Calculated properties

Y<sub>2</sub>Co<sub>3</sub>RuGe<sub>4</sub> (space group P-4m2)
functional: AM05
net magnetic moment: 0.1 μB per atom

CoNiCuSn (space group Pm), superlattice with 2/2 periodicity
functional: r2SCAN meta-GGA
net magnetic moment: 0.3 μB per atom

Cs<sub>2</sub>NiRhS<sub>4</sub> (space group P2/c), superlattice with 2/2 periodicity
functional: DFT (PBEsol)
net magnetic moment: 0.1 μB per atom

MgMnSe<sub>2</sub> (space group P4/nmm), superlattice with 4/4 periodicity
functional: DFT (PBEsol)
remark: not the ground state
net magnetic moment: 1.2 μB per atom

HfPtCo2Ni2 (space group Imm2), 1 + 1 superlattice
functional: DFT (PBEsol)
net magnetic moment: 0.5 μB per atom

GdYAl<sub>4</sub> (space group F-43m), superlattice with 1/1 periodicity
functional: r2SCAN meta-GGA
net magnetic moment: 1.3 μB per atom

wolframite-type MnMoO4 (space group P2/c)
functional: LDA+U
remark: not the ground state
net magnetic moment: 0.8 μB per atom

KErO2 (space group R-3m)
functional: r2SCAN meta-GGA
net magnetic moment: 0.8 μB per atom

CaCe3Se2S2 (space group Cmmm), 1 + 1 superlattice
functional: r2SCAN meta-GGA
net magnetic moment: 0.4 μB per atom

Fe2Pt3Ni (space group P4/mmm)
functional: DFT (PBEsol)
net magnetic moment: 1.2 μB per atom

Sc<sub>6</sub>Ru<sub>4</sub>FeCo (space group Pmmm), superlattice with 1/1 periodicity
functional: HSE06 hybrid DFT
net magnetic moment: 0.2 μB per atom

TaTiMn<sub>4</sub>B<sub>2</sub> (space group Amm2), superlattice with 1/1 periodicity
functional: DFT (PBEsol)
net magnetic moment: 0.1 μB per atom

D03 Fe<sub>3</sub>Ge
functional: DFT (PBEsol)
net magnetic moment: 1.3 μB per atom
lab value: saturation moment per atom 1.323 μB (saturation magnetisation)

Zr<sub>2</sub>Mn<sub>2</sub>GaGeC<sub>2</sub> (space group P-6m2), superlattice with 1/1 periodicity
functional: r2SCAN meta-GGA
net magnetic moment: 0.8 μB per atom

Ti<sub>4</sub>GaCuZn<sub>6</sub> (space group P2/m), superlattice with 1/1 periodicity
functional: PBEsol+SOC
net magnetic moment: 0.4 μB per atom

Mn<sub>2</sub>Cu<sub>5</sub>Ni<sub>5</sub> (space group Pmm2), superlattice with 1/1 periodicity
functional: HSE06 hybrid DFT
remark: not the ground state
net magnetic moment: 0.9 μB per atom

Fe4Co2MnNi (space group Pmmm), 1 + 1 superlattice
functional: WC
remark: doubtful
net magnetic moment: 1.1 μB per atom

Zn<sub>2</sub>VS<sub>4</sub> (space group I-4)
functional: optPBE-vdW
net magnetic moment: 0.1 μB per atom

CoNiSi<sub>2</sub> (space group P2<sub>1</sub>/m), superlattice with 4/4 periodicity
functional: DFT (PBEsol)
net magnetic moment: 0.1 μB per atom

ZrHfCrSe (space group Pmma), superlattice with 2/2 periodicity
functional: r2SCAN meta-GGA
net magnetic moment: 0.7 μB per atom

LaAmI<sub>6</sub> (space group P-6), superlattice with 1/1 periodicity
functional: DFT (PBEsol)
net magnetic moment: 0.8 μB per atom

WMnO4 (space group Cmcm, no. 63)
functional: mTASK
remark: not the ground state
net magnetic moment: 0.8 μB per atom

TaNbCr<sub>3</sub>Co (space group P2/c), superlattice with 2/2 periodicity
functional: DFT (PBEsol)
net magnetic moment: 0.1 μB per atom

MnAsTe<sub>2</sub> (space group R-3m), superlattice with 1/1 periodicity
functional: TM
net magnetic moment: 1.1 μB per atom

CsMnBr<sub>3</sub> (space group P6<sub>3</sub>/mmc)
functional: DD-r²SCANH
remark: not the ground state
net magnetic moment: 1.0 μB per atom

Mn<sub>2</sub>Ga<sub>2</sub>Se<sub>5</sub>, 2D sheet
functional: rVV10
remark: not the ground state
net magnetic moment: 1.0 μB per atom

Zr<sub>2</sub>Mn<sub>2</sub>Zn<sub>6</sub>CuHg (space group R3m), superlattice with 1/1 periodicity
functional: HSE06 hybrid DFT
net magnetic moment: 0.3 μB per atom

TaFe<sub>2</sub>Pt (space group P4/mmm)
functional: DFT (PBEsol)
net magnetic moment: 0.7 μB per atom

CoNiPt<sub>2</sub> (space group Pmmm), superlattice with 4/4 periodicity
functional: r2SCAN meta-GGA
net magnetic moment: 0.9 μB per atom

Sc<sub>2</sub>HfTiRu<sub>2</sub>Co<sub>2</sub> (space group P4mm), superlattice with 1/1 periodicity
functional: TM
net magnetic moment: 0.1 μB per atom

MnIr<sub>2</sub>Co (space group P4/mmm)
functional: HSE06 hybrid DFT
net magnetic moment: 1.3 μB per atom

Cr<sub>2</sub>As (space group Fm-3m)
functional: DFT-LDA
remark: not the ground state
net magnetic moment: 1.2 μB per atom